Calculated properties

## ZnSe with 40% ZnS, doped with 10^17.7 cm⁻³ Na and 10^16 cm⁻³ Be, grown at 875 °C with anion share 0.9
Our DFT code (r²SCAN) results
log10 hole carrier concentration (cm-3): 17.46
EA − EV: 0.105 eV
chemical potential excess over saturation: -0.241 eV

## CaMgSi2O6 in P1
r2SCAN meta-GGA results
mass per unit volume: 3.02 g/cm³
cohesive energy (E_coh): 6.16 eV/atom
expt.: CaMgSi2O6 (diopside, monoclinic, C2/c): density 3.3 g/cm³

## Ac₂AsTe in R-3m, rhombohedral
r2SCAN meta-GGA results
mass per unit volume: 7.68 g/cm³
energy above the convex hull of competing phases: -26 meV/atom
cohesive energy (E_coh): 4.89 eV/atom
N(EF): 0.42 per eV per atom

## isolated Nb impurity in HfO₂ at Δμ(O) = −4.3 eV
HSE06 hybrid DFT results
relaxation energy for the first trapped electron: 0.888 eV
vertical trap depth of the first electron: 2.95 eV
binding energy (BE): 0.000 eV

## Bi(IO₃)₂Cl in P-3, trigonal
HSE06 hybrid DFT results
calculated band gap: 3.68 eV

## ordered Mg₀.₇₅Zn₀.₂₅O(310) in Pm-3m, cubic
r2SCAN meta-GGA results
surface formation energy: 1.48 J/m²

## NiSi₂–Si junction (type B, doping density N = 3 × 10²⁰ cm⁻³)
Our DFT code (PBE) results
work of separation: 2.28 J/m²
EF depth into the slab bands: 0.00 eV
base-10 logarithm of the contact resistivity to p-type material: -9.06 Ω cm²

## CsNi2As2 in I4/mmm
r2SCAN meta-GGA results
net magnetic moment μ: 0.00 μB per atom

## Y₂TeS₂ in Immm, orthorhombic
HSE06 hybrid DFT results
calculated band gap: 2.62 eV

## Li₂Ac₃Rh₇ in R-3m, rhombohedral
r2SCAN meta-GGA results
net magnetic moment μ: 0.00 μB per atom

## pyrochlore Lu₂Ti₂O₇ in Fd-3m, cubic
r2SCAN meta-GGA results
net magnetic moment μ: 0.00 μB per atom

## TiTcAl₂ in P4/mmm, tetragonal
DFT (PBEsol) results
V/N: 14.7 A^3/atom

## La₂IrSi₃ in P6/mmm, hexagonal
r2SCAN meta-GGA results
mass per unit volume: 7.06 g/cm³
energy above the convex hull of competing phases: -48 meV/atom
cohesive energy (E_coh): 5.82 eV/atom
N(EF): 0.33 per eV per atom

## BaOs₂Si₂ in I4/mmm, tetragonal
r2SCAN meta-GGA results
energy above the convex hull of competing phases: 77 meV/atom
N(EF): 0.39 per eV per atom

## CaLa₂PtGe₂ in Cmcm, orthorhombic
a learned potential, on a structure that the potential relaxed and DFT didn't results
volume of the MLFF-optimized structure without DFT optimization: 25.43 A^3/atom
ΔEf with both energy and relaxation from an ML potential instead of DFT: -0.872 eV/atom
machine-learned force field energy above the hull of competing phases (MLFF-optimised geometry, not optimised by DFT): 77 meV/atom

## Ba₂La₇In₃O₃ in Cmmm, orthorhombic
DFT (PBE) results
mass per unit volume: 6.52 g/cm³
cohesive energy (E_coh): 4.67 eV/atom
N(EF): 0.57 per eV per atom

## AlN: AlN with 1 B, 1 Sc and 1 H added, and 2 Al removed, in charge state −1, structure ce1eed
Our DFT code (PBEsol) results
energy difference ΔE with respect to the starting configuration: -1.57 eV

## Na₂SnSe₂ in Pnma, orthorhombic
HSE06 hybrid DFT results
calculated Eg^dir: 2.19 eV

## Co₃As(111) in Pm-3m, cubic, treated as non-magnetic
DFT (PBE) results
workfunction: 4.57 eV

## PbTiO₃ in R3m, rhombohedral
r2SCAN meta-GGA results
mass per unit volume: 8.02 g/cm³
energy above the convex hull of competing phases: 12 meV/atom
cohesive energy (E_coh): 5.74 eV/atom
expt.: PbTiO3 (tetragonal, P4mm): density 7.94 g/cm³ (calculated from crystal structure)

## MgAs₄ in P4₁2₁2, tetragonal
r2SCAN meta-GGA results
V/N: 23.5 A^3/atom
expt.: volume 22.91 Å³/atom (diffraction)

## Cu with 0.23% Zr, 30 nm grains and Σ5(100) twist boundaries
PBE segregation energy in McLean's isotherm results
grain-interior solute concentration: 0.000 at%

## Ta₄N₅(130) in I4/m, tetragonal
DFT (PBE) results
surface formation energy: 1.38 J/m²

## CdInIO6 in P42nm
HSE06+D3 results
calculated Eg^dir: 2.33 eV
mass per unit volume: 6.69 g/cm³
energy above the convex hull of competing phases: 64 meV/atom

## WN₂ in P-6m2, hexagonal
r²SCAN+rVV10 results
ΔHf: -0.44 eV/atom

## K₃VO₄ in Pnma, orthorhombic
r2SCAN meta-GGA results
calculated band gap: 4.27 eV

## H|Ge1Si1|Cl at −1.5% strain with 16.5×10¹² holes per cm²
r2SCAN meta-GGA results
Stark shift of the band gap: 43 meV

## PtTe4 in C2/m
r²SCAN+D4 results
V/N: 31.2 A^3/atom

## TiC on 2.1 nm HfO2 and 0.5 nm SiO2, cap plane with 2 Zr, oxygen plane with 3 vacant, contact plane with 4 vacant, second plane with 2 N and 1 O
DFT (PBEsol) results
work of separation: 9.48 J/m²

## 41% GaAs-alloyed GaP:Be (N_Be = 10^19.12 cm⁻³, T_growth = 800 °C, anion share = 0.55)
VASP (PBEsol with hybrid band edges) results
log10 hole carrier concentration (cm-3): 19.11
EA − EV: 0.0314 eV
chemical potential excess over saturation: -0.134 eV

## CuTe₂I in P2₁/c, monoclinic
r²SCAN+rVV10 results
mass per unit volume: 5.90 g/cm³
energy above the convex hull of competing phases: -24 meV/atom
cohesive energy (E_coh): 2.79 eV/atom

## Si, doped with 10^17.3 cm⁻³ In, grown at 800 °C
VASP (PBEsol) results
log10 hole carrier concentration (cm-3): 17.19
chemical potential excess over saturation: 0.281 eV